monoclinic Pt2Se3Te (space group Pm), isolated sheet, 2-layer-thick film; HSE06+D3(BJ); calculated lowest direct bandgap 0.896 eV
Cd2ZnSe3, (110)-oriented film, film thickness ca. 8 Å, Miller–Bravais indices {21-30} in the hexagonal parent, Te substitution at the outermost Se positions; DFT-HSE06; calculated lowest direct bandgap 2.606 eV
BeZn3Te4 (space group I-42m); TM; calculated lowest direct bandgap 1.963 eV
trigonal Pb2SnSeTe2 (space group P3m1); SCAN; calculated lowest direct bandgap 0.500 eV
CsY2TlSe4 (space group P-6m2); HSEsol; calculated lowest direct bandgap 2.926 eV
monoclinic InGa5TeSe5 (space group Cm), isolated sheet, 2-layer-thick film; HSE06+D3; calculated lowest direct bandgap 2.153 eV
orthorhombic Al2BP3 (space group Imm2), (100) facet, 3.6 Å thick; DFT-HSE06; calculated lowest direct bandgap 2.724 eV
monoclinic BaTa2O6 (barium metatantalate) (space group C2/m), (110) facet, 14.3 Å thick; DFT-HSE06; calculated lowest direct bandgap 5.783 eV; vs measured: bulk BaTa2O6 (tetragonal, P4/mbm): band gap = 3.8 eV
MgBeSe2 (space group P3m1), (11-20) surface, 5.8 Å film; DFT-r2SCAN; calculated lowest direct bandgap 3.366 eV
Mg2HfO4 (space group C2/m), (100) surface, 21.1 Å film; HISS+SOC; calculated lowest direct bandgap 6.442 eV
tetragonal NaAlSe2 (space group I-42d); PBEsol+D3; calculated lowest direct bandgap 2.705 eV
trigonal MgCd3Zn2S6 (space group P31m); DFT-PBEsol; calculated lowest direct bandgap 1.594 eV
orthorhombic Sr2ZnSb2 (space group Cmc21); DFT-HSE06; calculated lowest direct bandgap 1.077 eV
orthorhombic sodium borofluoride, (100) facet, 10.2 Å thick; optB88-vdW (remark: doubtful: the cell isn't fully relaxed); calculated lowest direct bandgap 7.926 eV
Ga2PAs, (010)-oriented film, film thickness ca. 14 Å, Miller–Bravais indices {11-20} in the hexagonal parent, Sb substitution at the outermost As positions; HISS; calculated lowest direct bandgap 1.572 eV
monoclinic Hf3TiS3Se5 (space group Pm), isolated sheet, layer number N = 1; HSE06+D3(BJ); calculated lowest direct bandgap 1.008 eV; hole conductivity effective mass (directional harmonic mean) 0.192 m_e
rhombohedral YZnAsO (space group R-3m), (11-20) facet, 5.9 Å thick; DFT (LDA); calculated lowest direct bandgap 1.173 eV; vs measured: bulk YZnAsO (P4/nmm): band gap = 1.9 eV (optical)
trigonal MgTlO6I (space group P312), (11-20) facet, 7.8 Å thick; DFT-HSE06; calculated lowest direct bandgap 1.885 eV
tetragonal AgBO2 (silver metaborate) (space group I-42d), (110) facet, 11.5 Å thick; DFT-PBEsol; calculated lowest direct bandgap 1.405 eV
monoclinic Na5Cl4Br (space group C2/m), (010) facet, 8.0 Å thick; DFT-HSE06; calculated lowest direct bandgap 5.284 eV
orthorhombic Ag2S3 (space group Fdd2); HISS; calculated lowest direct bandgap 2.480 eV
BaSO4 (space group Pnma), (001) surface, 10.7 Å film; DFT-HSE06; calculated lowest direct bandgap 6.796 eV
monoclinic Hf2ZrS4Te2 (space group C2/m); HSE06+D3; calculated lowest direct bandgap 0.786 eV
monoclinic CdHgZn2Te4 (space group Cm), (010) facet, 6.6 Å thick; DFT-r2SCAN; calculated lowest direct bandgap 2.018 eV
orthorhombic Al2PAs (space group Pca21), (100) facet, 13.6 Å thick; sX-LDA; calculated lowest direct bandgap 1.714 eV
monoclinic LiPoO2Br (space group P21/m), (010) facet, 8.2 Å thick; DFT-HSE06; calculated lowest direct bandgap 3.868 eV
KScSe2 (space group P-3m1), (11-20) surface, 13.7 Å film; N12-SX; calculated lowest direct bandgap 2.437 eV
tetragonal Cu4ZrS4 (space group I-42m), (001) facet, 5.3 Å thick; DFT-HSE06; calculated lowest direct bandgap 3.074 eV
SrCuAs, (11-20)-oriented film, ca. 8 Å thick, in the ordered crystal's own setting, outermost As sites occupied by P; DFT-r2SCAN; calculated lowest direct bandgap 0.545 eV
tetragonal BaZnTiSe4 (space group P4/nbm), (100) facet, 16.3 Å thick; DFT-r2SCAN; calculated lowest direct bandgap 2.112 eV
SrCaZnAs2 (space group Cmc21), (110) surface, 8.2 Å film; vdW-DF3-opt2; calculated lowest direct bandgap 0.940 eV
rhombohedral Zr3TiS8 (space group R-3m); HSE06+D3; calculated lowest direct bandgap 1.343 eV